CsCl-type BaTe, -1.5% biaxial strain parallel to (001) | DFT-r2SCAN | volume per atom: 37.2 Å^3/atom; vs measured: unstrained BaTe (Fm-3m): volume = 42.62 Å³/atom (diffraction)
monoclinic Mg$_2$CoZn$_2$Hg (C2/m), lattice fixed to that of Mg$_2$CoZn$_2$Cu | DFT (LDA) | density of states within about 0.2 eV of the Fermi energy: 0.456 states/eV per atom
AuC2N3 (Cmcm), +2.4% biaxial strain in the (001) plane, other dimensions held | HSE06+D3 | calculated energy gap: 3.79 eV
trigonal SiC (P3m1), +1.5% biaxial strain parallel to (11$\bar{2}$0) | r²SCAN+D3(BJ)-ATM | volume per atom: 10.5 Å^3/atom; vs measured: unstrained SiC (R3m): volume = 10.36 Å³/atom (diffraction)
ZrRu2Sn (Fm-3m), +0.5% biaxial strain in the (001) plane | DFT-r2SCAN | volume per atom: 16.8 Å^3/atom
orthorhombic Al$_2$B$_3$N$_4$As (Imm2), lattice fixed to that of Al$_2$B$_3$N$_4$P | DFT-HSE06 | calculated energy gap: 1.06 eV
monoclinic Cu$_7$AgS$_4$ (Cm) | vdW-DF-C09 (remark: doubtful: it relaxed to a cell whose proportions differ from the given one's by over 8%) | calculated energy gap: 0.00 eV
tetragonal Mg$_2$SiO$_4$ (I$\bar{4}$2d) | DFT-PBEsol | lowest zone-center optical phonon frequency (negative if imaginary): 123.0 cm^-1 | average κ$_L$ at 300 K: 7.245 W m-1 K-1 | 300 K lattice thermal conductivity (LTC) transverse to the c axis: 7.369 W m-1 K-1 | c-axis κ$_{lat}$ at 300 K: 6.997 W m-1 K-1 | κ$_l$,avg (300 K, no isotope scattering): 7.302 W m-1 K-1; vs measured: Mg2SiO4 (forsterite, Pnma): thermal conductivity = 4.8 W/(m K) (298 K, average of literature measurements, mostly 20-35 C), thermal conductivity = 3 W/(m K) (ceramic, 298 K), thermal conductivity = 3.3 W/(m K) (ceramic)
LiCdAs (P63mc) | PET-OMAD-S (machine-learned potential) | formation energy: -0.42 eV/atom
monoclinic SnPb$_6$S$_3$Te$_4$ (Cm) | DFT-PBEsol | formation energy: -0.40 eV/atom
hexagonal Zr$_4$GaO$_2$S (P$\bar{6}$m2) | SevenNet-0 (machine-learned potential) | lowest zone-center optical phonon frequency (negative if imaginary): 38.58 cm^-1
triclinic MgBePb$_2$P$_2$As$_2$ (P1) | SG4 | bulk modulus B$_0$: 57 GPa
tetragonal Cu$_2$MgGeSe$_4$ (I$\bar{4}$) | SevenNet-l3i5 (machine-learned potential) | formation energy: -0.48 eV/atom
SmTlSe2 (R-3m) | DFT-HSE06 | calculated energy gap: 0.00 eV
tetragonal LiSrP (P4/nmm) | PET-MAD-S 1.6 (machine-learned potential) | lowest zone-center optical phonon frequency (negative if imaginary): 101.7 cm^-1
orthorhombic Ba$_2$Mg$_3$O$_5$ (Immm) | DFT-r2SCAN | direction-averaged optical dielectric constant: 3.710 | isotropically averaged refractive index n(λ → ∞): 1.926